Simulation summary

Formula  Space group  Case  Theory  Result  measured
Y4Sc3  I4/mmm  -  PET-OMat-S (machine-learned potential)  shear modulus (Hill average) 16.84 GPa; Young's modulus (Hill average) 44.31 GPa; elastic constant C11 68.90 GPa; elastic constant C12 13.73 GPa; elastic constant C13 36.47 GPa; elastic constant C33 49.77 GPa  -
Au2Ag6Sb  Immm  -  r2SCAN  shear modulus (Hill average) 23.80 GPa; Young's modulus (Hill average) 66.20 GPa; Poisson's ratio (Hill average) 0.391; longitudinal speed of sound in a polycrystal 3.365 km/s; transverse speed of sound in a polycrystal 1.426 km/s; elastic Debye temperature 182.0 K  -
Lu6ZnIn2  P-62m  -  PET-OMat-S (machine-learned potential)  shear modulus (Hill average) 19.95 GPa; Young's modulus (Hill average) 53.40 GPa; elastic constant C11 82.60 GPa; elastic constant C12 52.65 GPa; elastic constant C13 43.91 GPa; elastic constant C33 60.44 GPa  -
Ni5Co2Sn  I4/mmm  -  MACE-MPA-0 (machine-learned potential)  shear modulus (Hill average) 84.33 GPa; Young's modulus (Hill average) 219.2 GPa; elastic constant C11 265.3 GPa; elastic constant C12 143.8 GPa; elastic constant C13 141.1 GPa; elastic constant C33 260.8 GPa  -
vacancy-ordered double perovskite Rb2PdBr6  Fm-3m  -  PET-OMat-S+D3(BJ) (machine-learned potential)  shear modulus (Hill average) 8.22 GPa; Young's modulus (Hill average) 21.29 GPa; Poisson's ratio (Hill average) 0.295  -
V6NiGe  Pm-3  -  SevenNet-l3i5 (machine-learned potential)  shear modulus (Hill average) 42.94 GPa; Young's modulus (Hill average) 119.4 GPa; elastic constant C11 225.2 GPa; elastic constant C12 160.6 GPa; elastic constant C44 52.00 GPa; Poisson's ratio (Hill average) 0.391  -
Fr4ZnP2  R-3m  on the lattice of Fr4CdP2  r2SCAN  shear modulus (Hill average) 5.55 GPa; Young's modulus (Hill average) 14.22 GPa; elastic constant C11 19.80 GPa; elastic constant C12 8.87 GPa; elastic constant C13 4.65 GPa  -
Ni2AuCuSn4  P-31m  -  PET-OMat-S (machine-learned potential)  shear modulus (Hill average) 33.87 GPa; Young's modulus (Hill average) 90.66 GPa; highest zone-centre vibration of the computed cell 240.0 cm⁻¹; energy relative to the P-3m1 order 5.646 meV/atom; Poisson's ratio (Hill average) 0.339; longitudinal speed of sound in a polycrystal 3.882 km/s  -
cubic Laves phase ZrMo2  -  -  MACE-MPA-0 (machine-learned potential)  shear modulus (Hill average) 62.04 GPa; Young's modulus (Hill average) 165.6 GPa; elastic constant C11 228.2 GPa; elastic constant C12 136.2 GPa; elastic constant C44 75.79 GPa; Poisson's ratio (Hill average) 0.335  shear modulus = 66.1 GPa (longitudinal and transverse sound velocities)
TiFe2Si  Fm-3m  -  PBEsol  shear modulus (Hill average) 157.4 GPa; Young's modulus (Hill average) 390.6 GPa; elastic constant C11 473.0 GPa; elastic constant C12 140.0 GPa; elastic constant C44 151.7 GPa  -
CsAlTe2  Ama2  -  PET-OMAD-S (machine-learned potential)  shear modulus (Hill average) 2.75 GPa; Young's modulus (Hill average) 7.21 GPa; Poisson's ratio (Hill average) 0.309; longitudinal speed of sound in a polycrystal 1.595 km/s; transverse speed of sound in a polycrystal 0.838 km/s; elastic Debye temperature 79.07 K  -
GeSi7C2  R3m  -  SevenNet-0 (machine-learned potential)  shear modulus (Hill average) 43.81 GPa; Young's modulus (Hill average) 115.1 GPa; elastic constant C11 138.7 GPa; elastic constant C12 59.78 GPa; elastic constant C13 85.26 GPa; elastic constant C33 228.2 GPa  -